PET-OMAD-S (machine-learned potential) gives TaSiC$_2$ in No. 160 a ΔE$_f$ of 0.1 eV per atom.

Experiment gives Cu2As2O7 (C2/c) a volume of 12.40 Å³/atom (293 K, diffraction). GGA-PBE gives Cu2As2O7 in C2 (remark: not the ground state) a mean atomic volume of 13 Å³ per atom.

As measured, MgGeO3 (phase not stated) has a refractive index of 1.741 (at 589 nm, least principal value). r²SCAN gives ilmenite-type MgGeO3 in R-3 a frequency of the lowest Γ-point optical mode (negative values denote imaginary frequencies) of 204.3 cm^-1, an average electronic part of the relative permittivity of 3.379, a direction-averaged n(0) of 1.838 and a birefringence Δn (n$_e$ − n$_o$) of -0.081.

PET-OMat-S (machine-learned potential) predicts that InAgSSe in No. 160 has a mean atomic volume of 22 Å³ per atom.

non-SCC DFTB (tight binding) gives orthorhombic tridymite (SiO$_2$) in No. 20 (+1.2% [100] uniaxial strain) a strain energy of 0.272 meV per atom and a uniaxial tensile stress (negative in compression) of 0.554 GPa.

HSE gives a 2D sheet of Sb$_2$SeTe$_2$ (-3% equibiaxial in-plane strain) (remark: doubtful) a CBM depth below vacuum of 3.5 eV.

Experimentally, Ta2O5 (phase not stated) has a band gap of 3.9 eV. PBE0@PBE predicts that B-Ta$_2$O$_5$ in No. 15 has a theoretical bandgap of 5.7 eV.

GGA-PBEsol predicts that Al$_2$Ga$_3$N$_5$ in No. 160 (under biaxial strain of +1.5% in the (0001) plane, other dimensions fixed) has a m$_e$* of 0.20 mₑ.

PBE0@PBE predicts that a 2D sheet of AlN (uniaxial strain of -0.8% parallel to the shortest primitive vector) has a valence band maximum below the vacuum level of 6.6 eV.

In the lab, Al0.5In0.5N (alloy, wurtzite, P63mc) shows an optical gap of 2.56 eV (film, sputtered on sapphire, degenerate n-type 10^20-10^21 cm-3, Burstein-Moss shifted). HSE06@PBE gives AlInN$_2$ in No. 156 (under biaxial strain of +2% in the (10-10) plane, other dimensions fixed) a theoretical bandgap of 1.8 eV.

DFT-LDA gives TiMoS3 in P21/m a near-Fermi-level density of states (DOS, window half-width ≈ 0.2 eV) of 0.345 states/eV per atom.

HSE03 gives SnMnIn$_2$Te$_4$ in No. 121 a net magnetic moment μ of 0.0 Bohr magnetons per atom.